At the BEEF-vdW level, a neutral Pd vacancy (next to 2 Cu, 6 In and 6 Pd) in Pd6CuIn5 (C2/m) (24-atom cell, from the pure elements) (remark: doubtful: it includes the strain energy of another functional's geometry) shows an E$_{form}$ of 0.7 eV. According to DFT (r2SCAN), AlNiIrY$_2$ (Imm2, no. 44) has a lattice parameter along the a axis of 4.147 Å, a b-axis length of 8.463 Å, a cell length c of 5.540 Å, a crystallographic density D$_x$ of 7.783 g/cm³, an average nearest-neighbor distance ⟨d$_{NN}$⟩ of 2.672 Å and a minimum distance between any two atoms of 2.498 Å. At the TASK level, a neutral vacant Zn site (site 3 of 4) in Zn$_4$HgCdS$_6$ (P3m1, no. 156) (36 atoms per supercell) shows a calculated largest energy gap near the Fermi level of 2.239 eV and a calculated electronic gap between occupied and empty levels of 0.000 eV. At the DFT (r2SCAN) level, Sn$_2$Ge$_2$S$_6$SeTe (Cm, no. 8) shows an enthalpy of mixing ΔH$_{mix}$ from the R3m end members Sn$_4$S$_6$SeTe and Ge$_4$S$_6$SeTe of 8.905 meV per atom. At the rSCAN level, the (100) face of CoSb2-type RhP$_2$ (10.6 Å thin film) (remark: doubtful: it includes the strain energy of another functional's geometry) shows a surface energy per unit area of 1.2 J/m2. At the EAM (force field) level, MoW$_4$Ta$_3$ (P4/mmm, no. 123) shows a lowest optical-branch frequency at the BZ center (negative for an imaginary mode) of 64.32 cm^-1. According to OFR2, NiCa$_2$ (Pnma, no. 62) (remark: doubtful: it includes the strain energy of another functional's geometry) has an E$_{form}$ of -0.1 eV per atom. According to hybrid DFT (HSE06), a (100) film of SrAg5In (about 7 Å thick, with Li for the outermost Ag) has a density of states within about 0.2 eV of the Fermi energy of 0.381 states/eV per atom. According to PBE0-1/3, neutral antisite La on the Lu sublattice in LuLaO$_3$ (R-3, no. 148) (30 atoms per supercell) has a calculated largest energy gap near the Fermi level of 6.895 eV and a calculated electronic gap between occupied and empty levels of 6.895 eV. As measured, LuLaO3 (Pnma) has an optical gap of 5.6 eV (at an unstated temperature, on a single crystal). According to hybrid DFT (HSE06), Pb on the Ca site (4-fold site) in Sn$_3$Ca$_5$H (Fmmm, no. 69) (on 1 of 20 sublattice sites) (remark: doubtful: it includes the strain energy of another functional's geometry) has a ΔE$_{sub}$ of 0.8 eV. At the DFT-PBEsol level, a (110) film of TmTl (about 11 Å thick) shows an electron work function of 3.5 eV. At the DFT-PBEsol level, IrRhMnSi (F-43m, no. 216) shows a net magnetization of 1.2 μB/atom. At the DFT-PBEsol level, the (100) face of Sn$_3$ScMg$_2$ (Cmmm, no. 65) (6.7 Å thin film) shows an electron work function of 4.1 eV. At the PET-MAD-S 1.6 (machine-learned potential) level, neutral antisite Al on the Ag sublattice (5-fold site) in Al$_4$Ag$_3$MgCa$_2$ (P-4m2, no. 115) (30-atom supercell, referenced to the pure elements) shows an E$_{form}$ of 0.0 eV. According to r2SCAN+D3(BJ), W on the Ta site in Cu$_4$PdTa (F-43m, no. 216) (on 1 of 4 sublattice sites) (remark: doubtful: the average over energy may be far from the value at the Fermi level itself, and can even change the other way) has a density of states within about 0.4 eV of the Fermi energy of 0.465 states/eV per atom. According to r2SCAN+D3(BJ), Al$_4$Te$_4$BrClI$_2$ (P1, no. 1) has an electron band mass of 0.36 m0.